Calculated properties

## anatase titanium(IV) oxide, started as anatase
DFT-r2SCAN results
theoretical band gap E$_{g}$: 2.68 eV
measured: band gap = 3.3 eV (anatase)

## InGa$_{2}$Al$_{2}$N$_{5}$ (Cm), +2.4% uniaxial strain along [001]
DFT-PBEsol results
theoretical direct gap E$_{g}$,dir: 1.494 eV

## ordered Sc$_{0.5}$In$_{0.5}$N (P2/m)
PET-MAD-S 1.6 (machine-learned potential) results
Hill-averaged shear modulus G$_{H}$: 117.2 GPa
Young's modulus E in the Hill approximation: 292.4 GPa

## CsCl-type TiCu, started as P4/mmm
BLYP results
D(E) averaged from about 0.2 eV below to about 0.2 eV above E$_{F}$: 1.882 states/eV per atom
average v$_{F}$: 1.958 10⁵ m/s

## Ba$_{2}$Fe$_{3}$AgO$_{6}$ (Fmmm)
PBE+U results
formation energy from the elements: -1.82 eV per atom

## HfZrCN (P3m1)
DFT-PBEsol results
D(E) averaged from about 0.2 eV below to about 0.2 eV above E$_{F}$: 0.315 states/eV per atom
average v$_{F}$: 5.113 10⁵ m/s
Hill-averaged shear modulus G$_{H}$: 158.6 GPa
Young's modulus E in the Hill approximation: 393.4 GPa
C11: 483.9 GPa
C12: 154.4 GPa

## TiZrO4 (R-3m), at 3 GPa
LAK results
electron effective mass m*: 1.11 m_0

## ordered Cd$_{0.5}$Zn$_{0.5}$S (P3m1)
DFT-PBEsol results
volume per atom: 21.9 Å³/atom

## gallium monoselenide, nanosheet, +1.2% biaxial strain in its plane
AM05 results
electron affinity χ: 3.96 eV

## TaWCo (P3m1)
DFT-r2SCAN results
net spin moment: 0.48 μB per atom

## InGaZnO4 (R3m), -1.2% uniaxial strain along [0001]
PET-OMAD-S+D3(BJ) (machine-learned potential) results
strain energy: 0.928 meV per atom
stress along the uniaxial loading direction (positive for tension): -2.151 GPa

## ordered NiGe$_{0.25}$Si$_{0.75}$ (R3), -2.25% biaxial strain in the (10-10) plane
DFT-PBE results
c-axis length: 7.835 Å
ρ: 6.912 g/cc
⟨d$_{NN}$⟩: 2.370 Å
shortest Ni nearest-neighbour distance: 2.341 Å
longest Ni bond length in the first coordination shell: 2.937 Å
out-of-plane strain normal to (10$\bar{1}$0): 2.771 %

## vanadium(IV) sulfide (Pa$\bar{3}$)
DFT-PBEsol results
volume per atom: 15.9 Å³/atom

## Cs4P3Cl3 (Cm)
DFT-HSE06 results
theoretical band gap E$_{g}$: 1.29 eV

## Ga$_{2}$AlN$_{3}$ (P3m1), +3% uniaxial strain along [11-20]
r²SCAN+D3(BJ) results
electron effective mass m*: 0.21 m_0

## CaTiO$_{2}$Se (Pmm2)
DFT (LDA) results
formation energy from the elements: -2.56 eV per atom

## vanadium(III) nitride (Fm$\bar{3}$m), on the lattice of NbN
DFT-PBE results
D(E) averaged from about 0.2 eV below to about 0.2 eV above E$_{F}$: 1.289 states/eV per atom
maximum atom-resolved spin moment: 1.106 μB

## InGaS$_{3}$ (R3c), +1.6% biaxial strain in the (0001) plane, other dimensions held
PET-OMAD-S (machine-learned potential) results
strain energy: 6.331 meV per atom
mean in-plane stress (negative in compression): 3.057 GPa

## rock-salt AgCl (Fm-3m), started as P21/m
GFN1-xTB (tight binding) results
volume per atom: 21.7 Å³/atom
measured: volume = 21.33 Å³/atom (diffraction)

## indium(II) sulfide (R3m)
PBE+D3(BJ) results
ρ: 4.659 g/cc
⟨d$_{NN}$⟩: 2.533 Å
lattice parameter along the a axis: 3.879 Å
c-axis length: 24.11 Å
mean distance between the sulfur site and the 3 closest atoms: 2.533 Å
measured: InS (Pnnm): density = 5.18 g/cm³

## Pb2TiSnO6 (Fm-3m)
DFT-PBEsol results
theoretical direct gap E$_{g}$,dir: 2.588 eV

## InGaSSe (R3m)
PBE+D3 results
C13: 12.41 GPa
C33: 45.54 GPa
C44: 11.87 GPa

## In3P2As (Pmm2), +1% biaxial strain in the (001) plane
DFT-PBEsol results
volume per atom: 26.5 Å³/atom

## MoSSe (P-6m2), -2% biaxial strain in the (0001) plane
MACE-MPA-0+D3(BJ) (machine-learned potential) results
strain energy: 14.13 meV per atom
mean in-plane stress (negative in compression): -6.194 GPa

## α-lithium aluminium oxide
DFT-r2SCAN results
theoretical band gap E$_{g}$: 7.47 eV

## Co$_{2}$NiSi$_{6}$ (P$\bar{3}$m1)
optB88-vdW results
D(E) averaged from about 0.2 eV below to about 0.2 eV above E$_{F}$: 0.238 states/eV per atom

## ordered MnS$_{0.5}$Te$_{0.5}$ (Cm)
DFT-r2SCAN results
net spin moment: 0.00 μB per atom

## Ag$_{3}$Cu$_{3}$Sn$_{2}$ (Pm), +1% uniaxial strain along [100]
PET-OMAD-S (machine-learned potential) results
volume per atom: 16.1 Å³/atom

## CoCu$_{3}$ (I4/mmm)
EAM (force field) results
min. optical phonon freq. at Γ (imag. as negative): 183.1 cm-1

## ordered CdSe$_{0.5}$Te$_{0.5}$ (R3m), +1% biaxial strain in the (0001) plane
revPBE+D3(BJ) results
volume per atom: 31.5 Å³/atom

## Mn$_{2}$Fe$_{3}$Co$_{7}$ (Fmmm)
MEAM (force field) results
Hill-averaged shear modulus G$_{H}$: 70.54 GPa
Young's modulus E in the Hill approximation: 189.4 GPa
Hill-averaged Poisson ratio: 0.343
speed of sound (longitudinal, polycrystalline): 5.932 km/s
polycrystalline transverse sound velocity: 2.903 km/s
θ$_{D}$ from the mean sound velocity: 431.2 K

## MgCuZn$_{4}$O$_{6}$ (P3m1), -1.5% biaxial strain in the (0001) plane
DFT-PBE results
remark: doubtful
D(E) averaged from about 0.4 eV below to about 0.4 eV above E$_{F}$: 0.246 states/eV per atom
near-E$_{F}$ spin polarization: -28.62 %